DFT results

Task: estimate the r2SCAN meta-GGA result for huntite-type DyAl3(BO3)4 (remark: 4f levels left out).
Answer: theoretical band gap Eg 6.25 eV

Task: estimate the r2SCAN meta-GGA result for cubic YOF (F-43m).
Answer: theoretical band gap Eg 6.31 eV
Experimentally, YOF (R-3m) has a band gap of 7.2 eV (powder).